- TiAuAl (F-43m): rSCAN directionally averaged hole effective mass (harmonic mean) 1.665 m0
- cesium silver yttrium chloride CsAg<sub>2</sub>YCl<sub>6</sub> (R-3): LDA (remark: doubtful) directionally averaged hole effective mass (harmonic mean) 2.761 m0
- NbPd<sub>2</sub>Al intermetallic (P4/mmm): AM05 (remark: without LO-TO splitting) highest phonon wavenumber at q = 0 (without LO–TO splitting) 318 1/cm
- sodium zirconium arsenide Na<sub>2</sub>ZrAs<sub>2</sub> (P-3m1): GGA-PBEsol theoretical bandgap energy 0.00 eV
- RbLiWO4 (I-4), -3.6% uniaxial strain along [001], other dimensions held: HSE06+BSE E<sub>b</sub> (lowest direct exciton) 2.744 eV, E<sub>X</sub> (lowest bright state) 4.082 eV, refractive index n at 589 nm with electron-hole interaction 1.711
- Bi1 O1 Te1 (I4/mmm): r2SCAN+D4 enthalpy of formation -0.74 eV/atom
- Na2MnSnS4 (I-4): r²SCAN magnetization M 0.00 μB/atom
- scandium hafnium phosphide ScHfP<sub>2</sub> (I4<sub>1</sub>/amd): r²SCAN cell parameter a 5.251 Å, c lattice constant 10.55 Å, theoretical density 6.516 g/cm^3, average nearest-neighbor distance 2.626 Å
- Hf2CrIn (P4/mmm): GGA-PBEsol enthalpy of formation -0.08 eV/atom
- Hf1 S2 Te2 Zr1 (P-3m1), +1% biaxial strain parallel to (0001): LDA (VWN) DOS near E<sub>F</sub> (about ±0.2 eV) 0.325 states/eV per atom
- VWC (P31m), on the lattice of TiWC: r²SCAN average nearest-neighbor distance 2.097 Å, average nearest-neighbor distance at the 3-coordinate V site 2.076 Å
- Cs1 K1 Li2 S4 Sn2 (Cm): N12 m<sub>e</sub>* 0.38 m0
- HfGe2 (Cmcm): LDA volume 17.1 Å^3/atom [expt.: volume 18.03 Å³/atom (diffraction)]
- beryllium cadmium selenide Be<sub>3</sub>CdSe<sub>4</sub> (P-43m): GGA-PBEsol ω<sub>max</sub>(Γ) of the simulation cell 524.0 1/cm, BeSe–CdSe mixing energy (F-43m endmembers as reference) 80.64 meV/atom
- Al2 As4 Ga3 In1 P2 (P1): r²SCAN static dielectric constant 12.0
- Al2 In3 P4 Sb1 (R3m): r2SCAN+rVV10 enthalpy of formation -0.37 eV/atom
- ordered MgSe<sub>0.25</sub>Te<sub>0.75</sub> (R3m), -0.8% biaxial strain parallel to (0001): TASK theoretical minimum direct energy gap 4.124 eV
- mercury cadmium tin telluride HgCd<sub>2</sub>Sn<sub>2</sub>Te<sub>5</sub> (Imm2): LDA enthalpy of formation -0.23 eV/atom
- Sc4MoWN8 (F222): r2SCAN+SOC theoretical bandgap energy 0.94 eV
- potassium indium bromide K<sub>3</sub>InBr<sub>4</sub> (I4/mmm): GGA-PBEsol lowest optical-branch frequency at the BZ center (negative for an imaginary mode) 15.39 1/cm, average high-frequency dielectric constant 3.550, direction-averaged n(0) 1.884
- Ta2CO (P3m1), on the lattice of Ta2CN: r²SCAN phonon-limited in-plane resistivity ρ<sub>ab</sub> at room temperature 36.29 μΩ cm, ρ<sub>c</sub> (phonon-limited, 300 K) 101.9 μΩ cm, EPC constant λ 0.289, mean free path l<sub>e</sub> of conduction electrons at room temperature 9.699 nm
- S1 Se1 Te2 Zr2 (P3m1), +1.6% strain along [11-20], no Poisson relaxation: r2SCAN+D3(BJ) lowest optical-branch frequency at the BZ center (negative for an imaginary mode) 19.89 1/cm
- RuCoAl intermetallic (Cmcm), -1.6% biaxial strain parallel to (001): r²SCAN cell parameter a 4.149 Å, lattice constant b 8.559 Å, c lattice constant 4.267 Å, theoretical density 8.197 g/cm^3, average nearest-neighbor distance 2.478 Å, min. Co–1NN distance 2.467 Å
- hafnium tantalum niobium nitride Hf<sub>2</sub>TaNb<sub>3</sub>N<sub>6</sub> (R32): HSE06 theoretical bandgap energy 0.00 eV